Simulation summary

Fe₃CoNi (Cmcm)
functional: SOGGA
atomic volume: 11 A^3/atom

RbY2TlSe4 (P-6m2)
functional: SCAN+rVV10
atomic volume: 29 A^3/atom

Cu₂Al₅ (C2/m)
functional: DFT-r2SCAN
atomic volume: 15 A^3/atom

hexagonal La₂O₃, (101̄0) in-plane biaxial strain of +2.4%
functional: DFT-PBEsol
atomic volume: 16 A^3/atom
experiment: unstrained La2O3 (Ia-3): volume = 18.62 Å³/atom (diffraction)